compound	space group	case	functional	remark	calculated band gap [eV]	experiment
Hf₃PTa	#221	-	r²SCAN	-	0.0	-
BiCrF₆	#148	-	HSE06	doubtful: it relaxed to a cell whose proportions differ from the given one's by over 8%	5.0	-
SiSe2	Ibam	-	LDA	-	1.3	SiSe2 (phase not stated): band gap = 2.4 eV
AlB₂N₂P	#119	-1.5% uniaxial strain parallel to [001]	PBEsol	-	0.8	-
CaIn2TiO6	R3	at 6 GPa	DD-r2SCANH	-	5.4	-
ordered Ba₀.₅Sr₀.₅NiSi	#99	-	vdW-DF3-opt2	-	0.0	-
Ga₂HgS₂Se₂	#5	-	r²SCAN	-	1.6	-
Pb2AlTaO6	Fm-3m	-	PBEsol	-	2.6	-
Ag₂AlLu₃	#164	-	PBEsol	-	0.0	-
La₄O₁₂Ti₃	#148	(11-20) biaxial strain, ε = +1.2%	HISS	-	5.3	unstrained La4O12Ti3 (R-3): band gap = 3.95 eV (powder, diffuse reflectance onset)
PtW	#51	fixed VPt cell	PBEsol	-	0.0	-
B₂Mn₂Rh	#65	-	vdW-DF-cx	-	0.0	-